First-principles data

formula, symmetry, system, method, remark, result, measured
NbSi3C4, P3m1, -, GFN1-xTB (tight binding), -, cell volume per atom 12 Å³ per atom, -
NaVO2, C2/m, +2.4% biaxial strain in the (100) plane, r2SCAN+rVV10, -, mean density of states in a window of roughly ±0.4 eV centred on EF 0.450 states/eV per atom; largest single-site spin moment (m_max) 1.748 Bohr magnetons; energy difference ΔE with respect to the unstrained lattice 10.02 meV/atom; mean in-plane normal stress in the tension-positive convention 6.195 GPa, "unstrained NaVO2 (C2/m): ordered moment 0.98 μB (powder, for V)"
CuBiH4, Cmmm, -, SevenNet-l3i5 (machine-learned potential), doubtful: it relaxed to a cell whose proportions differ from the given one's by over 8%, B0 65 GPa, -
FeSi, F-43m, -, WC, -, mean density of states in a window of roughly ±0.2 eV centred on EF 1.610 states/eV per atom; average Fermi velocity 2.181 10⁵ m/s; spin polarisation near the Fermi level -68.51 %; largest single-site spin moment (m_max) 1.466 Bohr magnetons, -
Nd2SbO2, I4/mmm, -, PBE, -, cell volume per atom 22 Å³ per atom, -
Co2Ag, I4/mcm, -, PET-OMat-S (machine-learned potential), -, cell volume per atom 15 Å³ per atom, -
Sr2ZrHfO6, Amm2, external pressure of 6 GPa, PBE, -, "calculated direct gap Eg,dir 3.866 eV", -
Ga2AlP3, Imm2, -, GFN1-xTB (tight binding), -, Hill shear modulus 38.19 GPa; aggregate Young's modulus Y (VRH) 96.80 GPa, -